With r2SCAN, we obtain for K2BaIrO4 [I-4m2] a volume per atom of 18 Å³ per atom.
With r²SCAN+D3(BJ), we obtain for C₂₂H₁₄N₂ [P2₁/c, monoclinic] (P = 3 GPa) a volume per atom of 8 Å³ per atom. Experimentally, C22H14N2 (P21/c) at ambient pressure has a volume of 9.59 Å³/atom (293 K, diffraction).
With r²SCAN+D3(BJ), we obtain for F [Cmce] (at 8 GPa) a volume per atom of 10 Å³ per atom.
With HSE06, we obtain for Ba₃Sr₃Zn₂CdSn₃ [Imm2, orthorhombic] a volume per atom of 35 Å³ per atom.
With PET-OMat-S (machine-learned potential), we obtain for Co₂CuAl₄ [C2/m, monoclinic] a volume per atom of 14 Å³ per atom.
Calculations on Ga₅Al₃As₈ [R3m, rhombohedral] (R3m-type order, 12% pairs of dissimilar atoms) with HSE06 yield a volume per atom of 23 Å³ per atom.
With LDA, we obtain for PoCl₂ [P4/mmm, tetragonal] (Pmmm initial structure) a volume per atom of 27 Å³ per atom. Experimentally, PoCl2 (Pmmm) has a volume of 23.77 Å³/atom (diffraction).
With r2SCAN, we obtain for Si₂CGe [Cmm2, orthorhombic] (+3% uniaxial strain parallel to [001]) a volume per atom of 15 Å³ per atom.
With PBEsol, we obtain for RbF₅ [I4₁/amd, tetragonal] a volume per atom of 17 Å³ per atom.
Calculations on CsTiSe₂ [C2/c, monoclinic] with PET-OMat-S (machine-learned potential) yield a volume per atom of 38 Å³ per atom.
With HSE12, we obtain for TiAg₈ [I4/mmm, tetragonal] (remark: doubtful) a volume per atom of 18 Å³ per atom.
With PET-OMAD-S (machine-learned potential), we obtain for MgZn₃Hg₂Te₆ [C2, monoclinic] (biaxially strained by +1.6% in the (001) plane) a volume per atom of 31 Å³ per atom.
Calculations on CSe₂ [R-3c, rhombohedral] (P = 1 GPa) with r²SCAN+D3(BJ) yield a volume per atom of 26 Å³ per atom.
Calculations on VS₂H [R3m, rhombohedral] with HSE06+D3 yield a volume per atom of 13 Å³ per atom.
With PET-OMat-S (machine-learned potential), we obtain for Ru3PtAl4 [R-3m] (-1.5% biaxial strain in the (0001) plane) a volume per atom of 13 Å³ per atom.
With MACE-MPA-0 (machine-learned potential), we obtain for ZrRuFeGe [F-43m] a volume per atom of 15 Å³ per atom.